First-principles data

In experiments on LaInO3 (Pnma), the volume is 13.97 Å³/atom (295 K, diffraction). We ran DFT (PBEsol) on orthorhombic lanthanum indium oxide and found that its volume per atom is 14 Å³/atom.
We ran DFT (PBEsol) on Ag1 O3 Se1 (P2₁/m, monoclinic) (+4.5% biaxial strain in the (001) plane, other dimensions held) (remark: doubtful: two programs disagree under PBEsol) and found that its theoretical energy gap is 0.4 eV.
We ran DFT (PBEsol) on Cs2LaAgBr6 (Fm-3m) and found that its harmonic mean of the directional hole effective masses is 0.641 mₑ, its Hill-averaged shear modulus G_H is 7.58 GPa, its aggregate Young's modulus Y (VRH) is 20.64 GPa, its elastic constant C11 is 39.31 GPa and its elastic constant C12 is 17.41 GPa.
When Hf3 S6 Se4 Zr2 (P3m1, trigonal) (at 2 GPa) is calculated with rVV10, the frequency of the lowest Γ-point optical mode (negative values denote imaginary frequencies) is 17.02 cm-1.
When Ir2 La2 Zn1 (Immm, orthorhombic) (on the lattice of La2Ni2Zn) is calculated with HSE06 hybrid DFT, the near-Fermi-level density of states (DOS, window half-width ≈ 0.2 eV) is 0.575 states/eV per atom.
We ran PET-OMAD-S (machine-learned potential) on Mo1 Ta2 W2 (I4mm, tetragonal) and found that its volume per atom is 16 Å³/atom.
We ran r2SCAN meta-GGA on Cd1 Mg1 S1 Se2 Zn1 (Cc, monoclinic) and found that its volume per atom is 25 Å³/atom.
We ran optB86b-vdW on Hf1 Mo1 S3 Te1 (P3m1, trigonal) (remark: doubtful: it includes the strain energy of another functional's geometry) and found that its ΔE_f is -1.1 eV atom⁻¹.
When Mg2Hg3Te5 (I-4m2) is calculated with r2SCAN meta-GGA, the theoretical min. direct gap is 0.667 eV.
When ZrMoSe3Te (P3m1) (+1% biaxial strain in the (0001) plane, other dimensions held) is calculated with r²SCAN+rVV10, the average nearest-neighbor distance ⟨d_NN⟩ is 2.656 Å, the smallest first-neighbour distance of tellurium is 2.897 Å and the maximum distance from Te to its first-shell neighbors is 2.897 Å.
We ran HSE06 hybrid DFT on Al1 In2 N4 Sc1 (P2/m, monoclinic) and found that its theoretical min. direct gap is 2.522 eV.
We ran SevenNet-l3i5 (machine-learned potential) on S1 Se3 Te1 Zn5 (R3m, rhombohedral) and found that its elastic constant C44 is 16.30 GPa, its polycrystalline Poisson's ratio ν (Hill average) is 0.348, its longitudinal wave velocity of the polycrystalline aggregate is 4.031 km/s, its transverse acoustic velocity v_T in polycrystalline form is 1.947 km/s and its Debye temperature Θ_D from the average sound velocity is 225.6 K.
When Ba1 Sb1 Si1 (P6̄m2, hexagonal) (on the lattice of BaGeSi) is calculated with AM05, the theoretical energy gap is 0.0 eV.
We ran optB88-vdW on chalcopyrite AuInTe₂ and found that its volume per atom is 35 Å³/atom.
When Hg1 Pb3 Sn2 Te6 (C2/m, monoclinic) is calculated with DFT (PBEsol), the volume per atom is 31 Å³/atom.
We ran HSE06 hybrid DFT on Ba3MgTe4 (Pm-3m) and found that its theoretical energy gap is 0.4 eV.
When Li3 P1 Se3 Te1 (Cm, monoclinic) is calculated with r2SCAN meta-GGA, the average electron effective mass is 1.09 mₑ.
When Mo1 N3 Y1 (Cmcm, orthorhombic) is calculated with r2SCAN meta-GGA, the average electron effective mass is 0.86 mₑ.
When Al2 Ga1 V3 Zn6 (C2/m, monoclinic) (at 8 GPa) is calculated with DFT (PBEsol) (remark: without LO-TO splitting), the ω_max(Γ) is 387 cm-1.
When As2 Ga1 Ti6 (P6̄2m, hexagonal) is calculated with DFT (PBEsol), the volume per atom is 16 Å³/atom.
When Al1 Cu2 Ga1 S3 Se1 (P1, triclinic) is calculated with DFT (PBEsol), the theoretical min. direct gap is 1.032 eV.
When Cd3 Te4 Zn1 (I4̄2m, tetragonal) is calculated with DFT (PBEsol) (remark: without LO-TO splitting), the ω_max(Γ) is 174 cm-1.
When KRbNaInF6 (F-43m) is calculated with LDA+SOC, the Hill-averaged shear modulus G_H is 26.96 GPa, the aggregate Young's modulus Y (VRH) is 69.20 GPa, the maximum phonon frequency at Γ (simulation cell) is 541.9 cm-1, the polycrystalline Poisson's ratio ν (Hill average) is 0.283, the longitudinal wave velocity of the polycrystalline aggregate is 4.609 km/s and the transverse acoustic velocity v_T in polycrystalline form is 2.534 km/s.
When Cs1 I2 Li1 (P4/nmm, tetragonal) (+3% uniaxial strain along [001]) is calculated with r2SCAN meta-GGA, the static dielectric constant ε_0 is 8.
When η-AuSn₄ (Ccce, orthorhombic) (+3% uniaxial strain along [100], other dimensions held) is calculated with r2SCAN meta-GGA, the average nearest-neighbor distance ⟨d_NN⟩ is 2.917 Å, the smallest first-neighbour distance of gold is 2.917 Å and the maximum distance from Au to its first-shell neighbors is 2.920 Å.
When Cu2 Mn1 Ni1 (I4̄m2, tetragonal) is calculated with DFT-LDA, the total magnetic moment per atom is 1.0 μ_B/atom.
When Ag1 F6 Ti1 (P1̄, triclinic) (+1.5% biaxial strain in the (001) plane) is calculated with MVS, the largest single-site spin moment (m_max) is 0.672 μB.
When Ir1 Sb1 V1 (F4̄3m, cubic) (at 2.5 GPa) is calculated with PBEsol+DMFT, the largest lasting magnetic moment of any d shell in the paramagnetic regime is 0.975 μB, the largest equal-time local magnetic moment of any d shell is 2.110 μB and the quasiparticle mass enhancement is 1.930.
When Ag2 Br2 Hg1 I2 (P1, triclinic) (+0.75% biaxial strain in the (010) plane) is calculated with DFT (PBEsol) (remark: without LO-TO splitting), the ω_max(Γ) is 146 cm-1.
When Ag6N2O6SeS (R3) is calculated with MACE-MPA-0 (machine-learned potential), the volume per atom is 15 Å³/atom.
When Cd1 Te3 Zn2 (Cmc2₁, orthorhombic) is calculated with r2SCAN meta-GGA, the theoretical min. direct gap is 1.576 eV.
When Al1 As1 In2 Sb2 (P3m1, trigonal) is calculated with DFT (PBEsol), the volume per atom is 31 Å³/atom.